Simulation summary

Zr3HfO8 [P-42m, tetragonal], +1% biaxial strain in the (001) plane / PBEsol / total (electronic + ionic) dielectric constant: 78.1
SnZnBr6, nanosheet, +2% biaxial strain in its plane / PBEsol (remark: doubtful) / mh* (harmonic average over directions): 3.419 m0
GaInO3 [R32, rhombohedral], -0.5% biaxial strain in the (0001) plane / PBEsol / strain-induced change in total energy: 0.740 meV per atom / mean in-plane stress (negative in compression): -1.904 GPa
zirconium germanate (ZrGeO4) [P21/c, monoclinic] / PBE / electron band mass: 0.50 m0
AgZn2InSe4 [Pm] / PET-MAD-S 1.6 (machine-learned potential) / lowest Γ-point phonon frequency excluding acoustic modes (imaginary reported as negative): 17.58 cm⁻¹
Al4P3Sb [Amm2, orthorhombic] / WC / calculated bandgap energy: 0.32 eV
1T-hafnium diselenide [P-3m1, trigonal], +0.5% biaxial strain in the (0001) plane / GW (G0W0@PBE) / calculated min. direct gap: 2.076 eV; vs measured: unstrained HfSe2 (1T, P-3m1): smallest direct gap = 2.02 eV (reflectivity)
calcite-type vanadium borate [R-3c, rhombohedral], spins ferromagnetic / rSCAN / maximum spin magnetic moment on a single atom: 1.862 μ_B
Co2NiSi2 [P3m1, trigonal] / WC / density of states within about 0.2 eV of the Fermi energy: 0.728 states/eV per atom
Ni2LaP2 [I4/mmm, tetragonal], +1.2% shear strain between [110] and [001] / PBE / average nearest-neighbor distance ⟨dNN⟩: 2.462 Å / minimum first-shell distance around Ni: 2.305 Å / distance from nickel to the furthest atom in its first coordination sphere: 2.317 Å
GaCd3N [Pm-3m, cubic] / PBEsol / volume per atom: 18.8 A^3/atom
RuZrSr2O6 [I4/m, tetragonal], -1% biaxial strain in the (001) plane / PBEsol / strain along the (001) plane normal: 0.595 %